Experimentally, WO3 (P21/c) has a volume of 13.24 Å³/atom (diffraction). With PBEsol, we obtain for tungsten trioxide (space group No. 221) an average volume per atom of 14 A^3/atom.
Calculations on the Pt-Cu compound PtCu (space group No. 99) with LDA yield an average volume per atom of 13 A^3/atom.
With LDA, we obtain for AuSbAsCl (space group No. 156) (at 4 GPa) an average volume per atom of 21 A^3/atom.
With PET-MAD-S 1.6 (machine-learned potential), we obtain for ordered TaMoGe0.5Si3.5 (space group No. 99) an average volume per atom of 14 A^3/atom.